Simulation summary

Compound	Space group	System	Theory	Volume [Å³/atom]	experiment
AgCuIn2	Pmm2, orthorhombic	-	DFT-PBEsol	18.7	-
HgSTeZn	Pmm2, orthorhombic	+1.6% biaxial strain in the (001) plane	PET-OMat-S+D3(BJ) (machine-learned potential)	27.1	-
Cs2N2SeZn3	P6/mmm, hexagonal	-	SevenNet-l3i5 (machine-learned potential)	27.9	-
Li16OP8Ta2	R-3, rhombohedral	-	DFT-PBEsol	15.7	-
IrRu5	P-6m2, hexagonal	+2.4% uniaxial strain along [1-100]	DFT-PBEsol	13.6	-
KAg2PS4	I-42m	+2% biaxial strain in the (100) plane	PET-MAD-S 1.6 (machine-learned potential)	23.1	unstrained KAg2PS4 (I-42m): volume = 22.56 Å³/atom (diffraction)
BiSn	Fm-3m, cubic	+2% uniaxial strain along [110]	RPBE	33.3	-
Pt3NiSi4	Pm	-2% biaxial strain in the (001) plane	PET-OMAD-S (machine-learned potential)	13.9	-
As4In6PSb	Pm, monoclinic	-1% biaxial strain in the (001) plane	DFT-r2SCAN	28.7	-
Ge6PbSn	Pm, monoclinic	+1% biaxial strain in the (100) plane	DFT-PBE	28.2	-
Sc2MgO4	R3m	at 2.5 GPa	SevenNet-l3i5 (machine-learned potential)	12.3	-
Pb2ZrTiO6	P4mm	-	DFT-PBEsol	13.4	-
Cr3N4W	P-6m2, hexagonal	-	MACE-MPA-0 (machine-learned potential)	8.9	-
rock-salt NZr	Fm-3m, cubic	-	DFT-PBE	12.1	volume = 11.99 Å³/atom (diffraction)
Hf2O8TiZr	P-42m, tetragonal	-0.8% uniaxial strain along [100]	DFT-PBE	10.9	-
RhCo3Si4	R3	+2.4% biaxial strain in the (0001) plane	GFN1-xTB (tight binding)	12.5	-